First-principles data

PBE+D3(BJ) predicts that the (11-20) surface of AlB3P2As2 in R3m (6.8 Å film) has an ionization energy of 5.14 eV.
DFT (PBE) gives the (11-20) surface of InGa4P3As2 in R3m (4.0 Å film) an ionization energy of 5.44 eV.
DFT (r2SCAN) gives the (100) KO<sub>3</sub>Cl surface in No. 62 (slab thickness = 6.9 Å) an ionization energy of 6.86 eV.
PBE0@PBE gives the (110) surface of chalcopyrite AgGaS2 in I-42d (8.2 Å film) an ionization energy of 7.21 eV.
HSE06@PBE gives the (11-20) PbHgS<sub>2</sub> surface in No. 160 (slab thickness = 6.1 Å) an ionization energy of 5.88 eV.
PBE+D3 predicts that the (0001) hexagonal sodium antimonide surface in No. 194 (slab thickness = 19.1 Å) has an ionization energy of 2.34 eV. In the lab, Na3Sb (P63/mmc) shows an ionisation energy of 3.1 eV (film, photoelectric threshold energy, photoemission threshold).
rSCAN gives the (100) Al<sub>3</sub>As<sub>2</sub>Sb surface in No. 44 (slab thickness = 8.3 Å) an ionization energy of 5.50 eV.
DFT (LDA) gives a two-dimensional structure of AlIn<sub>5</sub>TeSe<sub>3</sub>S<sub>2</sub> (remark: doubtful) an ionization energy of 5.94 eV.
r2SCAN+rVV10 predicts that a two-dimensional structure of ordered HfS<sub>0.5</sub>Se<sub>1.5</sub> in No. 6 (thickness of 3 layers) (remark: doubtful) has an ionization energy of 6.03 eV.
DFT (LDA) gives a (110)-oriented slab of magnesia (≈8 Å thick, Mg → Cd substitution at the outermost Mg sites) an ionization energy of 5.66 eV.
hybrid DFT (HSE06) gives a two-dimensional structure of rhombohedral arsenic (layer number N = 1) an ionization energy of 5.73 eV.
DFT (PBEsol) gives a two-dimensional structure of indium monosulfide an ionization energy of 6.40 eV.
DFT (PBEsol) predicts that the (11-20) ordered Cd<sub>0.5</sub>Hg<sub>0.5</sub>S<sub>0.5</sub>Se<sub>0.5</sub> surface in No. 160 (slab thickness = 6.4 Å) has an ionization energy of 5.58 eV.
DFT (LDA) gives the (010) silicon dioxide surface in No. 9 (slab thickness = 4.3 Å) an ionization energy of 8.61 eV. In experiments on SiO2 (amorphous), the ionisation energy is 9.4 eV.
DFT (r2SCAN) gives a two-dimensional structure of palladium thiophosphate in No. 164 (layer number N = 1) an ionization energy of 6.69 eV.
HSE06@PBE predicts that the (010) ordered AlP<sub>0.5</sub>Sb<sub>0.5</sub> surface in No. 8 (slab thickness = 4.1 Å) has an ionization energy of 5.85 eV.
optB88-vdW predicts that a two-dimensional structure of rhombohedral tungsten disulphide (thickness of 3 layers) (remark: doubtful) has an ionization energy of 5.52 eV. As measured, WS2 (R3m) has an ionisation energy of 5.74 eV (film, 1 layer).
DFT (PBE) predicts that the (100) AuInAsCl surface in No. 31 (slab thickness = 4.1 Å) has an ionization energy of 5.66 eV.
HSE06@PBE gives the (110) surface of diamond (carbon) (H-terminated 10.1 Å slab) an ionization energy of 3.63 eV.
DFT (PBEsol) predicts that the (11-20) surface of Li2TaNbO6 in R-3 (5.2 Å film) has an ionization energy of 6.91 eV.
LAK gives a two-dimensional structure of ordered Sn<sub>0.5</sub>Ge<sub>0.5</sub>S<sub>2</sub> an ionization energy of 6.93 eV.
HSE06@PBE predicts that the (010) tantalum(V) oxide surface in No. 65 (slab thickness = 19.7 Å) has an ionization energy of 6.85 eV.
DFT (r2SCAN) gives the (001) hafnium ditelluride surface in No. 227 (slab thickness = 14.1 Å) an ionization energy of 5.16 eV.
HSE06@PBE predicts that the (001) surface of Na2CdSnS4 in I-42m (16.4 Å film) has an ionization energy of 6.89 eV.